First-principles data

Within PBEsol, CrB-type BV is found to have a unit-cell edge length a of 3.0145 Å, a lattice constant b of 7.9705 Å and a unit-cell parameter c of 2.9473 Å. When it is measured, a = 3.06, b = 8.048, c = 2.972 Å (on the paper's own axes).
Within r2SCAN, rhombohedral Al4C6Zr3 in R-3m is found to have an a-axis length of the hexagonal cell of 3.340 Å and a lattice parameter c (hexagonal setting) of 49.191 Å.
polar orthorhombic (Pca21) ZrO2 ((011) film, +3% epitaxial strain) was studied in LDA (remark: not checked against measurements), where its cell parameter a equals 5.370 Å, its b equals 5.023 Å and its c lattice parameter equals 5.057 Å.
Within r2SCAN, orthorhombic Rh2Sb in Pnma (b is the shortest and c the longest lattice vector) is found to have a unit-cell edge length a of 5.808 Å, a lattice constant b of 4.170 Å and a unit-cell parameter c of 7.971 Å. Measurements on it find a = 5.736, b = 4.181, c = 7.949 Å (diffraction, on the paper's own axes).
Within r2SCAN, orthorhombic PdSiZr in Pnma (b is the shortest and c the longest lattice vector) is found to have a unit-cell edge length a of 6.637 Å, a lattice constant b of 3.897 Å and a unit-cell parameter c of 7.613 Å. In the lab, it shows a = 6.59, b = 3.89, c = 7.57 Å (quoted from experiment, on the paper's own axes).
polar orthorhombic (Pca21) ZrO2 with Y on 12.5% of the cation sites and compensating vacancies on 3.12% of the O sites ((001) film at +2% biaxial strain, one quasi-random Zr28Y4O62 cell) was studied in PBEsol (remark: not checked against measurements; a more distorted form of the stress-free polar phase is lower), where its cell parameter a equals 5.374 Å, its b equals 5.191 Å and its c lattice parameter equals 5.074 Å.
rhombohedral AuNi2Sn4 in R-3m was studied in r2SCAN, where its a-axis length of the hexagonal cell equals 4.238 Å and its lattice parameter c (hexagonal setting) equals 26.601 Å.
Mg-doped polar orthorhombic ZrO2 (Pca2₁) with Mg on 3.12% of cation sites and charge-compensating vacancies on 1.56% of O sites ((111) epitaxial film, -1% biaxial strain, alloy modeled by one Zr31MgO63 SQS) was studied in r2SCAN (remark: not checked against measurements), where its cell parameter a equals 5.256 Å, its b equals 5.058 Å and its c lattice parameter equals 5.090 Å.
Within PBEsol, AlN, layered hexagonal, buckling suppressed by constraint, B dopant on 4.17% of cation sites (fully relaxed, single Al46B2N48 SQS) (remark: not checked against measurements) is found to have a cell parameter a of 3.260 Å and a c lattice parameter of 4.199 Å.
zinc-blende-type AlN alloyed with Er at a cation fraction of 4.17% (fully relaxed, single Al46Er2N48 SQS) was studied in LDA (remark: not checked against measurements), where its cell parameter a equals 4.375 Å.
wurtzite AlN containing 33.3 at.% indium relative to total cations ((0001) epitaxial film, +2% biaxial strain, alloy modeled by one Al32In16N48 SQS) was studied in PBEsol (remark: not checked against measurements), where its cell parameter a equals 3.311 Å and its c lattice parameter equals 5.167 Å.
Within LDA, hafnium-alloyed rutile TiO2 containing 1 Hf in place of Ti per 8 formula units ((101) film coherently strained to RuO2, space group P-1, ideal rutile axes) (remark: not checked against measurements; for one orientation of the dopants) is found to have a lattice parameter along the a axis of 4.596 Å, a lattice constant b of 4.430 Å, a unit cell parameter c of 2.970 Å, a V per formula unit of 30.22 Å3 and a maximum lattice angle deviation from 90° of 1.8 °.